Simulation summary

Within MACE-MPA-0 (machine-learned potential), HfGeSi4N8 [Pm, monoclinic] (+1.5% uniaxial strain parallel to [010]) is found to have a volume of 12 Å³ per atom.
low quartz (silica) was studied in PBE+D3, where its volume equals 12 Å³ per atom. In the lab, SiO2 (P3221) shows a volume of 12.56 Å³/atom (298 K, diffraction).
Within r2SCAN meta-GGA, Nb4CN3 [Pm-3m, cubic] (in the unit cell of Hf4CN3) is found to have a Poisson's ratio (Hill average) of 0.267, a longitudinal speed of sound in a polycrystal of 7.252 km/s, a transverse speed of sound in a polycrystal of 4.089 km/s and an elastic Debye temperature of 596.5 K.
CsCl-type ZrRh was studied in MACE-MPA-0 (machine-learned potential), where its shear modulus (Hill average) equals 30.92 GPa, its Young's modulus (Hill average) equals 87.16 GPa, its elastic constant C11 equals 190.8 GPa, its elastic constant C12 equals 144.8 GPa and its elastic constant C44 equals 37.71 GPa.